Ba6Ni5O15 (R32), -1% biaxial strain in the (10-10) plane | DFT (r2SCAN) | c-axis lattice parameter: 12.61 Å | calculated density: 6.293 g/cm3 | mean nearest-neighbor separation: 2.027 Å | minimum distance from Ni to its nearest neighbors: 1.828 Å | largest Ni–ligand distance in the first coordination shell: 2.142 Å | out-of-plane strain ε_⊥ for the (10-10) orientation: 0.818 %; vs expt.: unstrained Ba6Ni5O15 (R32): a = 9.889, c = 12.867 Å (single crystal, single-crystal X-ray diffraction)
Ca3Cu2O4Cl2 (I4/mmm), (100) plane strained biaxially by -2% | DFT (r2SCAN) | c-axis lattice parameter: 21.00 Å | calculated density: 4.111 g/cm3 | mean nearest-neighbor separation: 2.212 Å | minimum distance from O to its nearest neighbors: 1.887 Å | largest O–ligand distance in the first coordination shell: 1.952 Å | out-of-plane strain ε_⊥ for the (100) orientation: 1.344 %; vs expt.: unstrained Ca3Cu2O4Cl2 (I4/mmm): c = 21.364 Å (powder)
triiron boride (I-42m), (100) plane strained biaxially by -2.4% | DFT (PBEsol) | c-axis lattice parameter: 4.045 Å | calculated density: 8.259 g/cm3 | mean nearest-neighbor separation: 2.091 Å | minimum distance from Fe to its nearest neighbors: 2.079 Å | largest Fe–ligand distance in the first coordination shell: 2.812 Å | out-of-plane strain ε_⊥ for the (100) orientation: 2.268 %; vs expt.: unstrained Fe3B (tetragonal, I-4): density = 7.3 g/cm³ (theoretical density)
LaRh2O6 (P-31m), +2.4% biaxial strain in the (10-10) plane | DFT (r2SCAN) | c-axis lattice parameter: 5.261 Å | calculated density: 5.969 g/cm3 | mean nearest-neighbor separation: 2.022 Å | minimum distance from La to its nearest neighbors: 2.445 Å | largest La–ligand distance in the first coordination shell: 2.482 Å | out-of-plane strain ε_⊥ for the (10-10) orientation: -2.541 %